Simulation summary

Formula  Space group  System  Functional  Remark  Result  observed
V2NiSi2  C2/m  Fe_Ni center, 1 of 6 replaced  hybrid DFT (HSE06)  -  energy of substitution 2.09 eV  -
BaI2O6  C2/c  K_Ba center, 1 of 4 replaced  DFT-PBEsol  -  energy of substitution 5.18 eV  -
Mg2YAu2  I4/mmm  (100) face, d_slab = 6.1 Å  PET-OMat-S (machine-learned potential)  -  surface energy γ 0.85 J/m^2  -
Co3RhAs4S4  R3  -  DSH  doubtful: the result may have an error that comes from the set-up or the analysis  E_onset (α = 10 μm⁻¹) 3.182 eV; optical reflectance for 589 nm light 35.41 %; index of refraction n for 589 nm light 3.939; optical extinction coefficient at a wavelength of 589 nm 0.000; index of refraction n for 193 nm light 2.352; optical extinction coefficient at a wavelength of 193 nm 2.654  -
SrMnTeO6  P312  V_O^0 center, 27-atom supercell  DFT-PBEsol  -  computed max. energy gap near E_F 0.887 eV; computed HOMO-LUMO energy gap ΔE_HL 0.887 eV  -
AgHg2AlSe4  I-42m  (100) face, d_slab = 9.0 Å  DFT-PBEsol  -  surface energy γ 0.33 J/m^2  -
Ti6Al2O  Fm-3m  neutral Ti vacancy, 36-atom cell, from the pure elements  DFT-PBEsol  -  defect formation energy 2.56 eV  -
RaSr2S3  P-3m1  V_S^0 center (next to 6 Sr), supercell size: 24 atoms, reference: pure elements  hybrid DFT (HSE06)  doubtful: it includes the strain energy of another functional's geometry  defect formation energy 4.98 eV  -
Cs2CO3  P2_1/c  P_O center (site 1 of 3), 1 of 12 replaced  MGGAC  -  computed max. energy gap near E_F 2.335 eV; computed HOMO-LUMO energy gap ΔE_HL 1.599 eV  -
PdF3  P321  (10-10) face, d_slab = 10.9 Å  hybrid DFT (HSE06)  -  vacuum work function 8.75 eV  -
SrCaSn  F-43m  (110) surface, 13.6 Å film  hybrid DFT (HSE06)  -  mean nearest-neighbour distance 3.303 Å; slab thickness between the outermost nuclei 11.22 Å; minimum interatomic distance 3.217 Å  -
Pt2Si3  P6_3/mmc  -  HSE03  -  DOS within ~0.4 eV of E_F 0.232 states/eV per atom  -
CoCu  R-3m  (10-11) face, d_slab = 8.5 Å  hybrid DFT (HSE06)  -  maximum site-projected spin moment 2.049 μB  -
TiCo3  C2/m  Hf_Ti center (site 1 of 2), 1 of 9 replaced  DFT (r2SCAN)  doubtful  cell length a 8.902 Å; length of lattice vector b 5.036 Å; c lattice constant 6.992 Å; mean distance between the dopant and its 12 nearest neighbours 2.615 Å; per-atom volume change ΔV/V_0 1.137 %  -
TiNbCN  P-6m2  -  DFT (r2SCAN)  -  ΔE_f -1.16 eV per atom  -
ordered In0.8Al0.2As0.6Sb0.4  Cm  (010) face, d_slab = 8.7 Å  DFT-PBEsol  -  ionisation energy 4.85 eV  -
TiMo3Ga2C2  P3m1  Ga_Mo^0 center (site 3 of 3), supercell size: 32 atoms, reference: pure elements  r2SCAN+SOC  doubtful: it includes the strain energy of another functional's geometry  defect formation energy 2.44 eV  -
Hf5In3  Cmmm  neutral In vacancy (next to 8 Hf and 4 In), 32-atom cell  TM  -  DOS within ~0.4 eV of E_F 0.845 states/eV per atom  -
Al2SbBi  I-42d  -  hybrid DFT (HSE06)  -  V/N 30.6 Å^3/atom  -
Zr3O2  -  (10-11)-oriented slab, thickness ~12 Å, Ti replacing the outermost Zr atoms  hybrid DFT (HSE06)  -  maximum site-projected spin moment 0.652 μB  -
Ba3YFe2O9  P-3m1  V_Ba^0 center (site 1 of 2), 30-atom supercell  TASK  -  DOS within ~0.4 eV of E_F 0.301 states/eV per atom; spin polarisation near the Fermi level 4.80 %; total spin moment per cell 14.08 μB; maximum site-projected spin moment 3.279 μB  -
La6In2CO  Fm-3m  Zn_In center, 1 of 8 replaced  r2SCAN+rVV10  doubtful  energy of substitution 1.54 eV  -
Hg6ZnSe3Te4  Cm  -  HISS+SOC  -  computed HOMO-LUMO energy gap ΔE_HL 0.099 eV  -
Mg6GaSn  P4/mmm  -  DFT (LDA)  -  DOS within ~0.4 eV of E_F 0.369 states/eV per atom  -
CdZn5Se6  Cm  Te_Se center (site 1 of 6), 1 of 18 replaced  DFT (r2SCAN)  -  computed max. energy gap near E_F 1.639 eV; computed HOMO-LUMO energy gap ΔE_HL 1.639 eV  undoped CdZn5Se6 (alloy, F-43m): band gap 2.43 eV (295 K, free-exciton photoluminescence)
Sn7C  P-43m  -  DFT (LDA)  doubtful: it includes the strain energy of another functional's geometry  ΔE_mix vs. Fd-3m Sn and Fd-3m C 418.5 meV/atom  -
Ru2AgCu3  Amm2  -  HISS  -  computed bandgap energy 0.00 eV  -
CdAs2  P4_12_12  V_As^0 center (site 1 of 2), 24-atom cell, As-rich growth conditions  DFT (r2SCAN)  -  defect formation energy 1.72 eV  -
HfCrP  Pnma  (001) face, d_slab = 14.9 Å  DFT (r2SCAN)  doubtful  vacuum work function 3.94 eV  -
Ni3Au2In2  R-3m  -  DFT-PBEsol  -  ΔE_f -0.07 eV per atom  -
BiIn2Sb3Te9  P1  Sb_In^0 center (site 1 of 2), 30-atom supercell  DFT (LDA)  -  DOS within ~0.4 eV of E_F 0.295 states/eV per atom  -
CaTi2O4  Cmcm  Sc_Ca center, 1 of 6 replaced  PBEsol+DMFT  -  maximum dynamically screened moment of a d shell in the paramagnetic state 0.520 μB; instantaneous d-shell moment (maximum over sites) 1.469 μB  -